First-principles data

Compound & Symmetry & lab value & Functional & Result \\
\hline
La4Cu6MnS10 & P-1, No. 2 & - & optB88-vdW & formation energy from the elements -1.31 eV atom⁻¹ \\
monoclinic Sr2CaWO6 & - & a = 5.77, b = 5.854 Å (powder X-ray diffraction, on the paper's own axes) & r2SCAN+D4 & unit-cell parameter a 5.749 Å; lattice parameter b 5.860 Å; unit-cell parameter c 10.005 Å; ∠(a, c) 125.23 ° \\